Simulation summary

MgSiN2(11-20) slab (P3m1), slab thickness = 6.2 Å by DFT-r2SCAN (remark: doubtful: it includes the strain energy of another functional's geometry) -> γ_surf 1.12 J m⁻²
MnP-type VAs (Pnma) by DFT-PBE -> length of lattice vector a 5.863 Å, length of lattice vector b 3.339 Å, lattice parameter c 6.269 Å, ρ 6.812 g/cm³, average nearest-neighbor distance 2.434 Å, shortest nearest-neighbor distance 2.434 Å; vs measured: a = 5.85, b = 3.366, c = 6.289 Å (powder X-ray diffraction, on the paper's own axes), density 6.28 g/cm³
AlIn2GaAs2P2 (Cmm2) by PBEsol+D3(BJ) -> theoretical VBM–CBM gap 0.82 eV
ThCr2Si2-type BaRu2As2 (I4/mmm), Si substituting for As, 1 in 10 by DFT-r2SCAN (remark: doubtful: it includes the strain energy of another functional's geometry) -> substitutional energy 0.34 eV
Ba2PtAuAs2 (Amm2) by vdW-DF2 -> theoretical VBM–CBM gap 0.00 eV
SnSiO4(010) slab (Cmmm), slab thickness = 16.1 Å by DFT-PBEsol -> γ_surf 1.29 J m⁻²
LiAlSe2 (Cm) by DFT-HSE06 -> theoretical VBM–CBM gap 1.62 eV; vs measured: LiAlSe2 (Pna21): band gap 3.6 eV (powder, optical band gap)
Cu2Sb-type MnAlGe(100) slab (P4/nmm), slab thickness = 3.8 Å by DFT-PBE -> density of states N(E) averaged over approximately EF ± 0.2 eV 0.807 states/eV per atom, spin polarization near the Fermi level -43.95 %, max. atomic spin moment ms 2.866 μ_B
Pb3SnO4 (Pmm2), sheet, 2 layers by rev-vdW-DF2 (remark: doubtful) -> ionisation energy 4.91 eV
In3GaSe3S (P3m1), point defect Hg(Ga), 1/4 substitution by DFT (LDA) -> theoretical energy gap between occupied and unoccupied states 0.000 eV
NiCuAl2 (P4/mmm) by DFT-PBE -> length of lattice vector a 2.913 Å, lattice parameter c 5.976 Å
W2B (I4/mcm), neutral H interstitial, 24-atom cell, W-rich by MACE-MPA-0 (machine-learned potential) -> formation enthalpy 0.52 eV